Q: What does r2SCAN meta-GGA give for tetragonal BaMgRbSbSr3Te4 (space group P4/nmm, tetragonal)?
A: The shear modulus is 17 GPa and the Young's modulus is 42 GPa.

Task: estimate the an independent-particle absorption spectrum (r2SCAN, shifted to HSE06+D3's gap) result for Ga5AsTe4 (space group R3m).
Answer: calculated height of the onset of absorption above the band gap 0.95 eV

Task: estimate the r2SCAN meta-GGA result for a (11-24) slab of hexagonal BeScSi (space group P6_3/mmc, hexagonal).
Answer: work function 4.06 eV

Task: estimate the r2SCAN+rVV10 result for trigonal CaCd2Sb2 (space group P-3m1, trigonal).
Answer: volume 28.4 Å³ per atom
As measured, it has a volume of 28.44 Å³/atom (diffraction).

Task: estimate the r2SCAN meta-GGA result for type-II clathrate Si (space group Fd-3m, cubic).
Answer: magnetic moment 0.00 μB per atom

Task: estimate the r2SCAN meta-GGA result for tetragonal BiCo2Hf2Sn (space group P-4m2, tetragonal).
Answer: largest atomic moment 0.52 μB, magnetisation 0.00 T, size of the spin polarisation at Fermi level 0.00 % and lead of parallel spins over the best other order -5 meV per magnetic atom

Task: estimate the anisotropic Eliashberg theory in r2SCAN result for monoclinic Nb4NiZr4 (space group C2/m, monoclinic).
Answer: superconducting temperature by anisotropic Eliashberg theory in r2SCAN, with any correction for spin-orbit coupling 13.8 K

Q: What does HSE06 hybrid DFT give for monoclinic ordered Ga0.75Al1.25O3 (space group Cm, monoclinic)?
A: The volume is 9.8 Å³ per atom.